Compound & Symmetry & System & Method & Remark & Result & measured \\
\hline
LiMoOsAl & F-43m & neutral aluminum-on-lithium antisite defect, 32-atom cell & DFT-r2SCAN & - & density of states within about 0.4 eV of the Fermi level 0.290 states/eV per atom & - \\
Ti3Nb2Al2C3 & R-3m & neutral niobium-site vacancy, 40-atom cell & WC & - & density of states within about 0.4 eV of the Fermi level 0.418 states/eV per atom & - \\
HgCr2O4 & I41/amd & neutral H interstitial, 28-atom cell & DFT-r2SCAN & doubtful & net spin moment of the cell 0.333 μB; largest spin moment on one atom 2.439 μB & - \\
(100) Ag2AsSe3 surface & Imm2 & 9.1 Å film & DFT-r2SCAN & - & mean distance to the nearest neighbour 2.427 Å; distance between the film's outermost nuclei 7.642 Å; shortest distance between two atoms 2.296 Å & - \\
(100) SrAg2GaGe surface & I4mm & 9.0 Å film & DFT-HSE06 & - & calculated band gap 0.00 eV & - \\
(10-10) Mn3Sn surface & P6_3/mmc & 4.6 Å film & DFT-PBEsol & doubtful & mean distance to the nearest neighbour 2.392 Å; distance between the film's outermost nuclei 3.576 Å; shortest distance between two atoms 2.304 Å & - \\
Pt2CuZn & R-3m & neutral platinum-site vacancy, 36-atom cell & r2SCAN+SOC & - & density of states within about 0.4 eV of the Fermi level 0.459 states/eV per atom & - \\
TiCu2Al4 & R3m & (11-20) surface, 7.0 Å film & DFT-PBEsol & - & surface energy 1.37 J/m² & - \\
Zn3Mo2O9 & P21/m & Hf substituting for Mo (site 2 of 2), 1 in 4 & DFT-PBEsol & doubtful: the cell isn't fully relaxed & net spin moment of the cell 1.333 μB; largest spin moment on one atom 0.300 μB & - \\
Ba3Hg10In & C2/m & neutral indium-on-mercury antisite defect (11-fold site), 28-atom cell & HSE12s & - & density of states within about 0.4 eV of the Fermi level 0.422 states/eV per atom & - \\
Ru2IrRhCo & C2/c & - & PET-OMat-S (machine-learned potential) & - & shear modulus (Hill average) 163.3 GPa; Young's modulus (Hill average) 405.5 GPa; highest zone-centre vibration of the computed cell 229.6 cm⁻¹; energy of mixing from Ru2Rh2Co and Ru2Ir2Co in the Immm structure -5.03 meV/atom; Poisson's ratio (Hill average) 0.242; longitudinal speed of sound in a polycrystal 5.895 km/s & - \\
ordered In0.5Ga0.5N & Pc & arsenic-on-nitrogen substitution (site 3 of 4), 1 in 16 & MACE-MPA-0 (machine-learned potential) & - & substitution energy 1.54 eV & - \\
YAuBi2 & C2/m & neutral gold-site vacancy, 32-atom cell, from the pure elements & DFT-PBEsol & - & formation energy 0.61 eV & - \\
ZnTeO3 & Pnma & - & PBE0 & - & volume 12.3 Å³ per atom & ZnTeO3 (Pbca): volume = 14.46 Å³/atom (diffraction) \\
Pt3Au2Cu4 & C2/m & - & DFT-PBEsol & - & elastic Debye temperature 262.7 K & - \\
TaNb8 & Immm & - & DFT-r2SCAN & - & density of states within about 0.4 eV of the Fermi level 1.337 states/eV per atom & - \\